r2SCAN meta-GGA gives Ag2Nd2Ba3O5Te2 (Cmc21, No. 36) a ΔHf of -2.4 eV atom⁻¹.
rev-vdW-DF2 predicts that Pt4Br7F9 (Pm, No. 6) has a ΔHf of -0.9 eV atom⁻¹.
r²SCAN+rVV10 predicts that anhydrous magnesium chloride (I-42d, No. 122) has a ΔHf of -2.1 eV atom⁻¹. In the lab, MgCl2 (R-3m) shows a formation enthalpy of -641.4 kJ/mol, or -2.216 eV/atom (298 K, experimental value from the JANAF tables).
r2SCAN meta-GGA predicts that Pr3Nd2Pt2Bi (Pna21) has a ΔHf of -0.9 eV atom⁻¹.
HSE06 hybrid DFT predicts that U8Sr7Ba16TeO48 (I4/mmm, No. 139) has a ΔHf of -3.1 eV atom⁻¹.
r2SCAN meta-GGA gives GaTaSc2C2 (P63/mmc, No. 194) a ΔHf of -0.8 eV atom⁻¹.
r²SCAN+rVV10 gives Ga2PtNi2La5Si3BrF (P3m1, No. 156) a ΔHf of -1.3 eV atom⁻¹.
r²SCAN+rVV10 predicts that silver antimony diselenide (R-3m, No. 166) has a ΔHf of -0.2 eV atom⁻¹. Measurements on AgSbSe2 (Fm-3m) find a formation enthalpy of -91 kJ/mol (298 K, EMF).
r2SCAN meta-GGA gives Gd4Ti3O12 (P21/c) a ΔHf of -3.5 eV atom⁻¹.
r2SCAN meta-GGA gives Ba4Ce3O11 (P-1, No. 2) a ΔHf of -3.2 eV atom⁻¹.
r2SCAN meta-GGA gives Cu6KO8 (P42/nmc, No. 137) a ΔHf of -0.7 eV atom⁻¹.
r2SCAN meta-GGA gives ThCeO4 (Pmmn, No. 59) a ΔHf of -3.9 eV atom⁻¹.
r²SCAN+U predicts that Mn8Ca7Si17O48 (P1, No. 1) has a ΔHf of -3.0 eV atom⁻¹.
r2SCAN meta-GGA predicts that In3Cd3As2PSe3 (Cm, No. 8) has a ΔHf of -0.6 eV atom⁻¹.
r²SCAN+rVV10 predicts that Ca6(BrO)2(O2)5 (P-1) has a ΔHf of -2.0 eV atom⁻¹.
HSE06 hybrid DFT predicts that PdCd7Cu16Si8Te8S24 (Cm, No. 8) has a ΔHf of -0.5 eV atom⁻¹.